formula & space group & case & functional & remark & result & measured \\
\hline
MgGa2O4 & I41/amd & Cu substituting for Mg, 1 in 4 & DFT (PBE) & - & lattice parameter along the a axis 5.986 Å; c lattice constant 8.442 Å; ⟨d⟩ from the doped site to its 4 NNs 2.000 Å; relative change in volume per atom 0.041 % & - \\
ordered SnS1.5Se0.5 & Imm2, no. 44 & - & DFT (r2SCAN) & - & calculated largest spacing between adjacent energy levels near the Fermi level 1.047 eV; calculated electronic gap between occupied and empty levels 1.047 eV & - \\
MgO (001) & - & thickness t = 6.4 Å & DFT (PBE) & - & ⟨dNN⟩ 2.113 Å; extent of the slab's atomic coordinates along the surface normal 4.303 Å; shortest nearest-neighbor distance 2.102 Å & - \\
ZrHf2TaNbN5 & Imm2, no. 44 & - & DFT (PBE) & - & calculated density 11.51 g cm⁻³; ⟨dNN⟩ 2.234 Å; lattice parameter along the a axis 3.185 Å; cell length b 4.505 Å; c lattice constant 15.92 Å; average bond length from Nb to its 6 closest atoms 2.249 Å & - \\
Al5InAs6 (010) & Cm, no. 8 & thickness t = 18.3 Å & hybrid DFT (HSE06) & - & electron affinity χ 4.1 eV & - \\
Pb2TiSnO6 & Fm-3m, no. 225 & - & PBE+U & - & calculated bandgap energy 2.5 eV & - \\
CrNiAs & P-62m, no. 189 & P-for-As substitution (next to 3 Cr and 6 Ni), 1 out of 9 & MACE-MPA-0 (machine-learned potential) & - & substitution energy -0.9 eV & - \\
CdSe (110) & Fm-3m, no. 225 & thickness t = 8.0 Å & DFT (LDA) & - & electronic density of states near the Fermi level (within about 0.2 eV) 0.096 states/eV per atom & - \\
AgCu2Sn & Cmcm, no. 63 & - & DFT (PBE) & doubtful: it includes the strain energy of another functional's geometry & enthalpy of formation 0.1 eV atom⁻¹ & - \\
Na4CuPdF8 & P-1, no. 2 & - & SevenNet-0 (machine-learned potential) & - & G_VRH 13.24 GPa; Hill Young's modulus EH 35.39 GPa; highest Γ-point phonon frequency of the simulation cell 490.8 cm⁻¹; Poisson's ratio (Hill) 0.337; polycrystalline longitudinal elastic wave velocity vl 3.824 km s⁻¹; speed of sound (shear waves, polycrystal) 1.896 km s⁻¹ & - \\
InGaNAs & R3m & neutral As-on-In antisite, 28-atom cell, from the pure elements & PET-OMat-S (machine-learned potential) & - & E_form 2.1 eV & - \\
In3P2As (11-20) & P3m1, no. 156 & thickness t = 8.3 Å & PBE+D3 & - & electron affinity χ 3.9 eV & - \\
ordered In0.5Ga0.5S & - & Cd-for-Ga substitution in a sheet, 1 out of 9 & HSE06@PBE & doubtful & electron affinity χ 5.7 eV & - \\
Li3Al2GaO6 & P31m & (10-10) surface, 13.9 Å film & MACE-MPA-0 (machine-learned potential) & - & surface energy 1.0 J/m^2 & - \\
Ga & Cmce, no. 64 & neutral monovacancy, 32-atom supercell, elemental reference states & SevenNet-0 (machine-learned potential) & doubtful: it relaxed to a cell whose proportions differ from the given one's by over 8% & E_form 0.3 eV & - \\
AgCu (11-20) & R-3m, no. 166 & thickness t = 5.5 Å & DFT (PBEsol) & - & vacuum work function 4.4 eV & - \\
TiMoSi4 (110) & F222, no. 22 & thickness t = 6.1 Å & DFT (PBE) & - & ⟨dNN⟩ 2.448 Å; extent of the slab's atomic coordinates along the surface normal 5.564 Å; shortest nearest-neighbor distance 2.365 Å & - \\
HfTaC2 & P4/mmm & (110) surface, 9.1 Å film & BLYP & doubtful: it includes the strain energy of another functional's geometry & surface energy 1.1 J/m^2 & - \\
Ag & Fm-3m & (111) surface, 7.0 Å film & r2SCAN+SOC & - & electronic density of states near the Fermi level (within about 0.2 eV) 0.286 states/eV per atom & - \\
K2As2SnS6 & P-3, no. 147 & Cl-for-S substitution, 16.7% Cl-doped & rSCAN & - & calculated largest spacing between adjacent energy levels near the Fermi level 0.996 eV; calculated electronic gap between occupied and empty levels 0.000 eV & undoped K2As2SnS6 (P-3): band gap 1.89 eV (powder, diffuse reflectance) \\
PtRu2GaAl2 (100) & Cmmm, no. 65 & thickness t = 10.6 Å & PW91 & doubtful: it includes the strain energy of another functional's geometry & surface energy 1.9 J/m^2 & - \\
Si3CGe2 & I-4m2 & (100) surface, 3.6 Å film & DFT (PBE) & - & electron affinity χ 4.1 eV & - \\
MgCo2O4 & Cmcm, no. 63 & - & DFT (LDA) & - & calculated density 5.970 g cm⁻³; ⟨dNN⟩ 1.883 Å; lattice parameter along the a axis 2.774 Å; cell length b 9.029 Å; c lattice constant 9.161 Å; average bond length from Mg to its 8 closest atoms 2.206 Å & - \\
CdMg3S2Se2 & Cmm2, no. 35 & - & DFT (PBEsol) & - & CBM effective mass 0.20 m_0 & - \\